DFT results

Compound; Symmetry; lab value; Functional; Average volume per atom [Å³/atom]
rock-salt AgCl; Fm-3m, cubic; volume = 21.33 Å³/atom (diffraction); MACE-MPA-0 (machine-learned potential); 22.3
triclinic Al3InGa2As6; P1, triclinic; -; PBE; 24.5
trigonal ordered In0.5Ga0.5P; P3m1, trigonal; -; PET-OMat-S (machine-learned potential); 23.6
hexagonal ordered Si0.5Ge0.5; P-6m2, hexagonal; -; LDA; 20.6
Ba2ZnPBi; Ima2; -; PBEsol; 32.1
monoclinic ordered ScAl0.5In0.5O3; Cm, monoclinic; -; PBE; 11.9
L12 Pd3Fe; -; -; CHGNet 0.3.0 (machine-learned potential); 14.6
cubic ordered ZnSe0.75S0.25; P-43m, cubic; -; PBEsol+D3(BJ); 20.8